First-principles data

According to r2SCAN+rVV10, AlSeCl (space group P2₁/c) has a V/N of 25.8 Å3/atom.

According to Boltzmann transport at a constant relaxation time (r2SCAN's bands fitted to HSE06's, with spin-orbit coupling), Na2PtH4 (space group I4/mmm) (temperature: 600, bands: hse06, doping: 21) has a peak thermoelectric power factor (PF) for electrons at 600 K with a constant relaxation time of 10 fs of 9.0 μW/(cm K²), a maximum n-type power factor along the best axis at 600 K (τ = 10 fs) of 12.5 μW/(cm K²), a thermoelectric power factor (PF) anisotropy ratio, best/worst axis, with electron doping optimized for the best axis (T = 600 K) of 1.7, a CRTA Seebeck coefficient α at a p-type doping level of 10²¹ cm⁻³ and 600 K of 184 uV/K, a hole conductivity effective mass at p = 10²¹ cm⁻³ and 600 K of 4.66 m0 and a complexity factor Nv*K* for p-type doping of 10²¹ carriers/cm³ at 600 K of 0.8.

At the HSE06 level, beta-Cu₂HgI₄ (space group I-42m) shows a calculated minimum direct energy gap of 1.79 eV. Experiment gives Cu2HgI4 (I-42m) a band gap of 1.96 eV (film, optical measurement).

According to r²SCAN, ReCuAl₂ (space group Fm-3m) has a crystallographic density Dx of 9.34 g/cm3, a cohesive energy of 4.77 eV/atom and a D(EF) of 0.385 per eV per atom.

At the r2SCAN+rVV10 level, Os₂VGa (space group Fm-3m) shows a net magnetization of 0.00 μB/atom.

At the Boltzmann equation in PET-MAD (on a structure that the potential relaxed and DFT didn't) level, Na₂CuP (space group Cmcm) (temperature: 300) shows an orientationally averaged κph at T = 300 K from the BTE with MLIP force constants of 2.90 W m-1 K-1, a κL along the highest-κL direction (BTE, MLIP, 300 K) of 3.90 W m-1 K-1, a lattice thermal conductivity along the least conductive direction at 300 K (BTE, machine-learned potential) of 2.40 W m-1 K-1, a κL,max/κL,min at 300 K (MLIP, BTE) of 1.60, a Tr(κL)/3 of the isotope-pure crystal at 300 K from the phonon Boltzmann equation with an ML interatomic potential of 2.90 W m-1 K-1 and an average fractional linewidth Γ/ω at T = 300 K from the phonon BTE with an ML potential of 2.5 %.

According to HSE06, Pb₂YSbO₆ (space group R3) has a calculated bandgap of 4.11 eV.

According to r²SCAN, MoO₃ (space group R-3c) has a net magnetization of 0.00 μB/atom.

According to r²SCAN, LiCl₃ (space group Pnma) has a net magnetization of 0.00 μB/atom.

According to r²SCAN, ThIr2Ge2 (space group I4/mmm) has an E_form of -0.81 eV/atom.

According to r²SCAN, SnP3 (space group R-3m) has a logarithmic moment ω_log of the Eliashberg spectral function at the r2SCAN level of 18.0 meV, a λL (clean limit, r2SCAN) of 62 nm, a clean-limit coherence length (r2SCAN) of 7175 nm and a λ⟨ω²⟩ (r2SCAN) of 224 meV².

According to HSE06, intrinsic part, bands filled at 300 K, ThSiI (space group P-3m1) has a spin-Hall conductivity (SHC) at the HSE06 level of -90 ħ/e S/cm and a HSE06 intrinsic SHC for a spin current polarized along its flow direction of 75 ħ/e S/cm.